formula  space group  case  theory  result  lab value
Co  Fm-3m, No. 225  -  r²SCAN  DOS near EF (about ±0.2 eV) 0.658 states/eV per atom; average Fermi velocity 5.413 10⁵ m/s; highest spin magnetic moment among all atomic sites 1.950 μB  Co (cubic close-packed (fcc), nanocrystalline, Fm-3m): ordered moment = 1.8 μB (film, 21.6 nm, for Co, 300 K, SQUID magnetometry)
L10 FePt  P4/mmm  +0.5% biaxial strain in the (001) plane  SCAN  DOS near EF (about ±0.2 eV) 0.593 states/eV per atom; average Fermi velocity 5.559 10⁵ m/s; spin polarization near the Fermi level -53.97 %; highest spin magnetic moment among all atomic sites 3.232 μB; strain energy per atom 0.553 meV atom⁻¹; mean in-plane stress (negative in compression) 1.721 GPa  FePt (P4/mmm): ordered moment = 2.8 μB (for Fe, by neutron diffraction, on a bulk sample)
osmium technetium oxide (OsTcO6)  P4/mmm, No. 123  pressurized to 16 GPa  GGA-PBEsol  DOS near EF (about ±0.2 eV) 0.270 states/eV per atom  -
Pt-Sn compound Pt2Sn  P63/mmc, No. 194  pressurized to 10 GPa  SCAN  DOS near EF (about ±0.2 eV) 0.375 states/eV per atom  -
In4AlAsSb4  P4mm, No. 99  -  GGA-PBEsol  DOS near EF (about ±0.2 eV) 0.455 states/eV per atom  -
Si2GeSn  Pmma, No. 51  uniaxial strain ε = +0.8% along [100]  SCAN  DOS near EF (about ±0.2 eV) 0.085 states/eV per atom  -
barium titanium rhenium oxide (Ba2TiReO6)  Fm-3m, No. 225  in the Sr2TiReO6 lattice  GGA-PBEsol  DOS near EF (about ±0.2 eV) 0.406 states/eV per atom  -
titanium cobalt germanide (TiCoGe)  P-62m, No. 189  (0001) biaxial strain, ε = +1.5%  GGA-PBEsol  DOS near EF (about ±0.2 eV) 0.958 states/eV per atom; spin polarization near the Fermi level 4.87 %; highest spin magnetic moment among all atomic sites 0.178 μB  -